Calculated properties

Co3PtCu4 (P2/m, No. 10) ((001) in-plane biaxial strain of -1.6%) was studied in r2SCAN meta-GGA, where its longest Pt bond length in the first coordination shell equals 2.600 angstrom and its out-of-plane strain ε⊥ for the (001) orientation equals 2.538 %.
TiRu5Al4 (P4/mmm) (at 5 GPa) was studied in AM05, where its computed band gap Eg equals 0.00 eV.
Within MACE-MPA-0+D3(BJ) (machine-learned potential), Os2Sb2TeS (P-1, No. 2) ([010] axis strained uniaxially by -1.2%) is found to have a mean atomic volume of 20.1 Å3/atom.
ZrV2C2 (Immm) (on the lattice of ZrNb2C2) was studied in SCAN+rVV10, where its N(E) within ~0.2 eV of EF equals 0.442 states/eV per atom.
Within r2SCAN meta-GGA, Ti5Cr3C2N2 (C2, No. 5) (remark: doubtful) is found to have an enthalpy of formation of -0.75 eV per atom.
Fe6AlSi (P4/mmm, No. 123) was studied in WC, where its total magnetic moment per atom equals 1.65 μ_B/atom. As measured, Fe3Al0.5Si0.5 (alloy, Fm-3m) has a saturation moment per atom of 1.18 μB (spontaneous magnetisation at 300 K, vibrating sample magnetometer).
Within HSE06 hybrid DFT, Hf2NbB6 (P6/mmm) is found to have an enthalpy of formation of -1.01 eV per atom.
Within HSE06 hybrid DFT, HfZrCo2Cu2Zn2 (P-4m2, No. 115) (remark: doubtful: it includes the strain energy of another functional's geometry) is found to have an enthalpy of formation of -0.25 eV per atom.
Within MS0, Mg2ScBiO6 (R3, No. 146) is found to have a computed smallest direct gap of 2.403 eV.
ε-FeSi (P213) was studied in HSE06 hybrid DFT, where its computed smallest direct gap equals 1.525 eV. When FeSi (P213) is measured, the smallest direct gap is 0.07 eV (cubic FeSi (B20), single crystal, 7 K, spectroscopic ellipsometry).
Within rMS-RPBEl, AgCu2Bi4 (R-3m) (at 3 GPa) is found to have a computed band gap Eg of 0.00 eV.
Within EAM (force field), NiMo7 (P4/mmm, No. 123) is found to have an elastic modulus C44 of 106.7 GPa, a Poisson's ratio νH in the Hill approximation of 0.290, a polycrystalline P-wave velocity of 6.145 km s⁻¹, an isotropic aggregate VS of 3.343 km s⁻¹ and an elastic Debye temperature θD of 447.5 K.
Pb3SnS4 (Cmmm, No. 65) was studied in GGA-PBEsol, where its mean atomic volume equals 25.2 Å3/atom.
Within GGA-PBEsol, Ga2AlB2N5 (Imm2, No. 44) (sheared by +1.8% between the [010] and [001] axes) (remark: doubtful) is found to have a harmonic average of the effective mass of holes over crystal directions of 0.809 m₀.
Within evGW@r2SCAN, Ga2Se3 (P6_1, No. 169) is found to have a computed smallest direct gap of 2.544 eV. Experiment gives Ga2Se3 (α, sphalerite, F-43m) a smallest direct gap of 2.1 eV.
TlGaTe2 (Ama2, No. 40) (at the lattice parameters of CsGaTe2) was studied in HSEsol, where its computed band gap Eg equals 1.46 eV. When unstrained TlGaTe2 (I4/mcm) is measured, the band gap is 0.84 eV (thermal gap from electrical transport).
Pd6AuCu2Sn3 (Pmmm, No. 47) ((010) in-plane biaxial strain of -2.25%) was studied in SevenNet-0 (machine-learned potential), where its energy difference ΔE with respect to the unstrained lattice equals 7.276 meV per atom and its avg. in-plane stress (+ = tension) equals -3.345 GPa.
Within r2SCAN meta-GGA, V2Mo3 (R-3m, No. 166) is found to have a N(E) within ~0.2 eV of EF of 0.585 states/eV per atom.
Within LAK, Sc3IrO6 (R-3, No. 148) (remark: doubtful) is found to have a harmonic average of the effective mass of holes over crystal directions of 2.413 m₀.
Si7GeSn6 (Imm2, No. 44) (under 2 GPa pressure) was studied in MACE-MPA-0 (machine-learned potential), where its mean atomic volume equals 25.7 Å3/atom.
Within DFT-LDA, TaPbC2 (P3m1, No. 156) is found to have a N(E) within ~0.4 eV of EF of 0.352 states/eV per atom.
Within r2SCAN+D3(BJ), C6H3Cl3 (C2/c) (-2.4% biaxial strain in the (001) plane, other dimensions held) is found to have an effective mass of electrons of 3.24 m₀.
LaNd2SnO (P4/mmm) was studied in GGA-PBEsol, where its total magnetic moment per atom equals 1.58 μ_B/atom.
Ti5Ru3 (P4/mmm, No. 123) was studied in r2SCAN-L, where its enthalpy of formation equals -0.60 eV per atom.
HfZrAsP (P-6m2, No. 187) was studied in PET-MAD-S 1.6 (machine-learned potential), where its mean atomic volume equals 19.0 Å3/atom.
Mn2Ir4GaAl (P4/mmm, No. 123) was studied in PBEsol+SOC, where its N(E) within ~0.2 eV of EF equals 0.593 states/eV per atom, its maximum local spin moment equals 3.380 μ_B and its highest atom-resolved orbital moment mL in absolute value equals 0.105 μ_B.
Mg2FeO4 (Cmmm, No. 65) (120° spiral magnetic order) was studied in GGA-PBEsol, where its average nearest-neighbor distance equals 1.945 angstrom.
Within r2SCAN meta-GGA, Mg2ZrSnO6 (R3, No. 146) is found to have a bulk modulus B0 of 172 GPa.
Within r2SCAN meta-GGA, Fe2Co3Ge (P-3m1, No. 164) is found to have a lattice parameter a of 4.024 angstrom, a lattice parameter c of 9.886 angstrom, a ρ of 8.653 g/cm³ and an average nearest-neighbor distance of 2.451 angstrom.
V2W4C3N3 (P3m1) was studied in GGA-PBEsol, where its mean atomic volume equals 9.7 Å3/atom.
Within r2SCAN-L, Pd5Ag (C2/m, No. 12) (ε_biax = +2% in the (001) plane, all other strains zero) is found to have a N(E) within ~0.2 eV of EF of 1.754 states/eV per atom.
Within DFT-LDA, L12 TiPd3 (Pm-3m) (-1.2% biaxial strain in the (111) plane) (remark: doubtful: the average over energy may be far from the value at the Fermi level itself, and can even change the other way) is found to have a N(E) within ~0.2 eV of EF of 0.508 states/eV per atom and a mean Fermi speed of 2.224 10⁵ m/s.